Calculated properties

Within HSE06 hybrid DFT, 4H-SnS2 is found to have a calculated band gap of 1.99 eV. When SnS2 (P63mc) is measured, the band gap is 2.22 eV (4-layer polytype, optical absorption).